DFT results

Formula; Space group; System; Theory; Remark; Result; lab value
Cu3 Sn1; Pm-3m; -; PBEsol; -; "D(E) averaged from about 0.2 eV below to about 0.2 eV above E_F 0.282 states/eV per atom; mean Fermi speed 10.85 10⁵ m/s; orientationally averaged unscreened plasma frequency 8.262 eV; direction-averaged ρλ 8.192 10⁻¹⁶ Ω m²"; -
Hg1 Mg1 Sn2 Te4; P2/m; -; rVV10; doubtful: it includes the strain energy of another functional's geometry; formation energy -0.3 eV atom⁻¹; -
Co1 Ni1 Ta4; I422; under uniaxial strain of +1.5% in the [001] direction, other dimensions fixed; revTPSS; -; calculated energy gap 0.0 eV; -
Cs4AuCuAs2; C2/m; +1.5% uniaxial strain along [100]; HISS; -; calculated smallest valence-to-conduction band gap at the same k-point 1.794 eV; -
Cu5 Sc1; F-43m; -; vdW-DF3-opt2; -; D(E) averaged from about 0.2 eV below to about 0.2 eV above E_F 0.597 states/eV per atom; -
B1 Co1; Pnma; -; r²SCAN+rVV10; -; mean atomic volume 8 Å^3/atom; volume 7.86 Å³/atom (diffraction)
H4 La1 Y1; P4/nmm; (2,2) superlattice; r²SCAN+SOC; -; formation energy -0.8 eV atom⁻¹; -
NbAl3; R-3m; -; BEEF-vdW; -; mean atomic volume 16 Å^3/atom; -
Ag1 Au1 Br2 Cl2; P-1; (001) biaxial strain, ε_∥ = -4.5%, ε_⊥ = 0; HSE03; -; calculated smallest valence-to-conduction band gap at the same k-point 1.029 eV; -
Al4 C1 N2 O1; I-42m; -; HSE06; -; calculated energy gap 3.0 eV; -
Ba1 Cu3; R-3m; -; PBEsol; doubtful; mean Fermi speed 4.371 10⁵ m/s; -
Rh1 Ru1 Ta2; Fm-3m; -; PBEsol; -; lowest optical phonon frequency at Γ (imaginary shown as negative) -65.22 cm⁻¹; -